compound  symmetry  case  theory  result  measured
Cs2AgFeCl6  Cm  -  r2SCAN+U+rVV10  largest atomic moment 3.98 μB; magnetisation 0.00 T; size of the spin polarisation at Fermi level 100 %; lead of parallel spins over the best other order -57.5 meV per magnetic atom  Cs2AgFeCl6 (Fm-3m): ordered moment = 3.5 μB (for Fe, 1.5 K, neutron powder diffraction)
monoclinic PtAl$_{2}$I$_{8}$  C2/m, no. 12  -  r2SCAN+rVV10  magnetic moment 0.00 μB/atom  -
VTcBr6  P42/m  -  r2SCAN+U+rVV10  formation energy -0.82 eV/atom  -
Li2Rh2Be15  R-3m  -  GGA-PBE  volume 9.8 Å³/atom  -
orthorhombic ScMnBi$_{2}$  Pnnm, no. 58  -  r²SCAN  anisotropy field in r2SCAN 2.9 T; magnetic hardness κ in r2SCAN 1.81; bound on the energy product in r2SCAN 40 kJ/m³; magnetisation μ0M in r2SCAN 0.45 T  -
Li2PtI6  R-3  -  r2SCAN+rVV10  volume 31.7 Å³/atom  -
orthorhombic CrNiAs  Pnma, no. 62  -  GGA-PBE  largest atomic moment 2.75 μB; magnetisation 0.87 T; size of the spin polarisation at Fermi level 63 %; lead of parallel spins over the best other order 73 meV per magnetic atom  CrNiAs (P-62m): ordered moment = 1.25 μB (powder, for Cr, neutron diffraction), saturation moment per atom = 0.3713 μB (powder, 4.2 K, SQUID magnetometry)
NaZn4As3  R-3m  -  r2SCAN+rVV10  formation energy -0.34 eV/atom  -
CsDyS2  P63/mmc  -  r2SCAN+rVV10  volume 28.5 Å³/atom  -
InCr2O4  Fd-3m  double counting: following, kelvin: 600  PBEsol+DMFT at 600 K, paramagnetic  paramagnet's gap by DMFT 0.0 eV; paramagnet's largest lasting local moment along one axis by DMFT 3.0 μB; largest instantaneous local moment along one axis by DMFT 3.13 μB  -
orthorhombic Cs$_{3}$TeI  Pnma, no. 62  -  GGA-PBE  density 3.43 g/cm³; energy above competing phases 35 meV/atom; cohesive energy 2.39 eV/atom  -
tetragonal YFe$_{4}$Ge$_{2}$  P4$_{2}$/mnm, no. 136  -  r²SCAN  shear modulus 32 GPa; Young's modulus 87 GPa  -
tetragonal Mg$_{2}$ZnBeS$_{4}$  I$\bar{4}$, no. 82  -  r²SCAN  volume 19.6 Å³/atom  -
vacancy-ordered double perovskite Rb2GeCl6  Fm-3m  -  GGA-PBE  formation energy -1.42 eV/atom  -
NaYCdO3  C2/m  -  r2SCAN+rVV10  formation energy -2.49 eV/atom  -
triclinic Na$_{2}$NiGaO$_{4}$  P$\bar{1}$, no. 2  double counting: following, kelvin: 600  PBEsol+DMFT at 600 K, paramagnetic  gap of the paramagnet by DMFT 0.3 eV; paramagnet's largest lasting local moment along one axis by DMFT 1.0 μB; largest instantaneous local moment along one axis by DMFT 1.35 μB  -
gamma-TiH  P42/mmc  -  GGA-PBE  shear modulus 32 GPa; Young's modulus 88 GPa  -
ScUS3  Cmcm  -  GGA-PBE  formation energy -1.69 eV/atom  -
monoclinic Hf$_{2}$SbS$_{5}$I  C2/m, no. 12  -  r2SCAN+rVV10  density 5.52 g/cm³; energy above competing phases 37 meV/atom; cohesive energy 4.96 eV/atom  -
TlInSb2O8  C2  -  r2SCAN+rVV10  formation energy -1.49 eV/atom  -
GdZrTl  P63/mmc  -  GGA-PBE  formation energy -0.11 eV/atom  -
trigonal SbSeI  P3m1, no. 156  -  diffusion Monte Carlo on cohesion (with LDA's fixed nodes)  cohesive energy by diffusion Monte Carlo 2.40 eV per atom  -
monoclinic BaFeSi$_{2}$O$_{6}$  C2/c, no. 15  -  r2SCAN+U  formation energy -2.88 eV/atom  -
trigonal CsLaCd$_{2}$Te$_{4}$  P3m1, no. 156  -  r²SCAN  formation energy -1.15 eV/atom  -